Calculated properties

| crystal | symmetry | measured | method | volume per atom [Å3/atom] |
|---|---|---|---|---|
| Cs2PO3 | C2/m | - | r2SCAN | 23.4 |
| Li2TiS2 | P-3m1 | - | r2SCAN | 15.7 |
| Ba3MgS3Cl2 | P63/mcm | - | r2SCAN | 26.0 |
| NiPtAl2 | P21 | - | r2SCAN | 13.4 |
| HoYCl6 | F222 | - | r2SCAN+rVV10 | 30.4 |
| Os2Al2Si | I4/mmm | - | r2SCAN | 13.3 |
| MgRh3H4 | Pm-3m | - | r2SCAN+rVV10 | 8.1 |
| Be2PO3(BO3) | P21 | - | r2SCAN | 11.5 |
| Ba2UO5 | Pnma | - | r2SCAN | 17.6 |
| YRh6P4 | P-6 | - | r2SCAN | 14.3 |
| NaAs4O6I | P6/mmm | - | r2SCAN+rVV10 | 17.7 |
| B1 thorium monoselenide | - | volume 25.19 Å³/atom (diffraction) | r2SCAN+rVV10 | 26.0 |
| Ba2PdTe | R-3m | - | r2SCAN+rVV10 | 38.4 |
| BaBe3O4 | R3 | - | r2SCAN | 10.9 |
| BaAlO(BO3) | Cccm | - | r2SCAN | 15.8 |
| smithsonite (ZnCO3) | R-3c | volume 9.39 Å³/atom (diffraction) | r2SCAN | 9.3 |